First-principles data

ScAgGe (space group P-6m2) / PET-OMAD-S (machine-learned potential) / bulk modulus: 95 GPa
WMoS2Te2 (space group R3m), bismuth dopant on a sulfur site (next to 3 Mo), sublattice concentration 1/8 / rVV10 (remark: doubtful: the moment doesn't fit the electron count, so bands are partly filled on this k-mesh) / M_tot per cell: 0.555 Bohr magnetons / maximum spin magnetic moment on a single atom: 0.074 Bohr magnetons
Be2Si2PAs3 (space group C2), tin dopant on an arsenic site (site 2 of 2), sublattice concentration 1/24 / HLE17 / calculated widest DOS gap near the Fermi level E_F: 1.402 eV / calculated E_LUMO − E_HOMO: 0.000 eV
Pb3Sn2S2Te3 (space group Cm), (010) facet, film thickness 8.7 Å / DFT (PBEsol) / average nearest-neighbor distance: 2.808 angstrom / vertical distance between the film's topmost and bottommost nuclei: 6.860 angstrom / minimum distance between any two atoms: 2.638 angstrom
Ba2NiO4 (space group I4/mmm), (001) facet, film thickness 12.9 Å / DFT (r2SCAN) / E_surf: 0.3 J m⁻²
K2HfPoO6 (space group Fm-3m), tantalum dopant on a hafnium site, sublattice concentration 1/4 / hybrid DFT (HSE06) (remark: doubtful: it includes the strain energy of another functional's geometry) / energy of substitution: 1.3 eV
La5Ru2Ga (space group Fmmm), lead dopant on a gallium site, sublattice concentration 1/4 / DFT (r2SCAN) (remark: doubtful: the cells may differ in a second way, such as a distortion that only some of them made, so their differences needn't come from the stated change) / energy of substitution: -0.7 eV
Pt4Pd3Ni (space group C2/m), neutral Ni-on-Pt antisite (next to 1 Ni, 7 Pd and 4 Pt), 32-atom cell / DFT (r2SCAN) / mean outward NN displacement Δr around the defect: -0.033 angstrom / largest displacement magnitude among host-lattice atoms: 0.052 angstrom
SrIn2N2 (space group P6_3/mmc) / DFT (LDA) / calculated E_LUMO − E_HOMO: 0.185 eV
Ta8PdPt (space group P-1) / SOGGA / atomic volume: 17 Å^3/atom
Sc4AgCu2Al (space group R-3m), neutral scandium monovacancy (8-fold site), 32-atom supercell, referenced to the pure elements / hybrid DFT (HSE06) (remark: doubtful: it includes the strain energy of another functional's geometry) / ΔE_f: 2.2 eV
CdIn2O4 (space group I4_1/amd), bismuth dopant on a cadmium site, sublattice concentration 1/4 / BLYP (remark: doubtful: it includes the strain energy of another functional's geometry) / energy of substitution: 0.9 eV
BaSr2Ca4 (space group P3m1) / AM05 / DOS near E_F (about ±0.2 eV): 1.286 states/eV per atom
Ba2Ir3O9 (space group I23), antimony dopant on an iridium site, sublattice concentration 1/6 / hybrid DFT (HSE06) / DOS near E_F (about ±0.4 eV): 0.192 states/eV per atom
SmNi2Si2 (space group I4/mmm), (100) facet, film thickness 4.0 Å / PET-OMat-S (machine-learned potential) / E_surf: 1.6 J m⁻²
Ca4MgSe5 (space group R-3m) / DFT (r2SCAN) / lattice parameter a: 4.131 angstrom / c-axis lattice parameter: 50.64 angstrom
GeP (space group R3m), isolated sheet, 1-layer-thick film / HSE06+D3(BJ) / calculated band gap: 2.2 eV [measured: bulk GeP (C2/m): band gap = 0.9 eV]
Mg2Sc4SnSi3 (space group Amm2) / SCAN+rVV10 (remark: doubtful: it includes the strain energy of another functional's geometry) / mixing energy relative to MgSc2Sn2 and MgSc2Si2 in the P4/mbm structure: 24.51 meV/atom
Pd20Te7 (space group R-3) / vdW-DF-cx (remark: doubtful: it includes the strain energy of another functional's geometry) / ΔE_f: -0.2 eV atom⁻¹
In3Se4 (space group R-3m), molybdenum dopant on an indium site (6-fold site), sublattice concentration 1/12 / r2SCAN+rVV10 (remark: doubtful) / M_tot per cell: 2.889 Bohr magnetons
ScPd5Si (space group P4/mmm), neutral palladium monovacancy (12-fold site), 28-atom supercell, referenced to the pure elements / N12 (remark: doubtful: it includes the strain energy of another functional's geometry) / ΔE_f: 2.3 eV
PdZrSb2, (100)-cut slab, thickness: approx. 8 Å, indexing: ordered cell, substitution: Bi for outermost Sb / DFT (r2SCAN) (remark: doubtful) / DOS near E_F (about ±0.2 eV): 0.624 states/eV per atom
Ti6Al2C (space group Fm-3m), (111) surface, 14.1 Å film / BEEF-vdW / DOS near E_F (about ±0.2 eV): 1.358 states/eV per atom / spin polarization around the Fermi energy: 5.90 % / maximum spin magnetic moment on a single atom: 0.475 Bohr magnetons
Ag3NbS4 (space group P-43m), cadmium dopant on a silver site, sublattice concentration 1/12 / hybrid DFT (HSE06) / mean dopant-site bond length (CN = 4): 2.566 angstrom / relative change in volume per atom: 1.708 %
Cd2ZnS3 (space group Pmn21), neutral Cd vacancy (site 2 of 2), 24-atom cell / DFT (PBEsol) (remark: doubtful) / M_tot per cell: 0.480 Bohr magnetons / maximum spin magnetic moment on a single atom: 0.107 Bohr magnetons
Ni6Zn2C (space group Fm-3m), aluminum dopant on a zinc site, sublattice concentration 1/8 / DFT (LDA) (remark: doubtful: it includes the strain energy of another functional's geometry) / energy of substitution: -1.0 eV
Mg2Nb2O7 (space group C2/m), (010) facet, film thickness 4.4 Å / vdW-DF-C09 / CBM depth below vacuum: 2.7 eV
LiInF3 (space group P-1) / HISS+SOC / calculated smallest direct gap: 5.508 eV / direction-averaged hole mass m_h (harmonic mean): 1.514 m₀
PtAg3 (space group Pm-3m), indium dopant on a silver site, sublattice concentration 1/24 / hybrid DFT (HSE06) / DOS near E_F (about ±0.4 eV): 0.197 states/eV per atom
Hf5TiTe6 (space group P-62m) / r2SCAN+rVV10+SOC / mixing energy relative to TiTe and HfTe in the P-6m2 structure: 4.897 meV/atom
RhNi2Te6 (space group P-31m), (10-10) facet, film thickness 5.8 Å / DFT (PBEsol) / work function φ: 5.0 eV
CaLaCuGa, (110) film, about 10 Å thick, with Sr for the outermost Ca / vdW-DF / work function φ: 1.8 eV